ordered AlSe$_{0.5}$S$_{0.5}$ (P$\bar{6}$m2), on the lattice of Ga2SeS by GW (G₀W₀@PBEsol) -> calculated minimum direct band gap 3.075 eV
B1 PbSe by GFN1-xTB (tight binding) -> volume per atom 26.0 Å3/atom [expt.: volume 28.71 Å³/atom (diffraction)]
Cu$_2$AsCl (P$\bar{6}$m2), at 8 GPa by LDA -> volume per atom 16.5 Å3/atom
RuCuAl$_{12}$ (Amm2), at 10 GPa by PET-OMat-S (machine-learned potential) -> lowest zone-centre optic mode frequency (negative when imaginary) -25.28 1/cm